Computed values

At the PET-OMAD-S (machine-learned potential) level, CuAgI2 (P-4m2) shows an incompressibility of 40 GPa.
At the PBEsol level, scheelite-type lead tungsten oxide (I4_1/a) shows an incompressibility of 75 GPa. Measurements on PbWO4 (I41/a) find a bulk modulus of 67 GPa.
At the PBE level, antifluorite dimagnesium germanide shows an incompressibility of 50 GPa. In the lab, it shows a bulk modulus of 54.6 GPa (single crystal, from measured single-crystal elastic constants).
According to PBEsol, ordered LiI0.5Br0.5 (P4/mmm) has an incompressibility of 25 GPa.